Simulation summary

According to r²SCAN, orthorhombic Ca2TiSe4 [#71] has a volume per atom of 23.8 A^3/atom.
According to r²SCAN, tetragonal Fe5Si3 [#123] has a volume per atom of 10.9 A^3/atom. In the lab, Fe5Si3 (P63/mcm) shows a volume of 11.58 Å³/atom (diffraction).
At the r²SCAN level, tetragonal Li4AgTiSi2O9 [#99] shows a volume per atom of 10.9 A^3/atom.
According to r²SCAN, hexagonal Mo2CoNiPt3 [#194] has a volume per atom of 14.6 A^3/atom.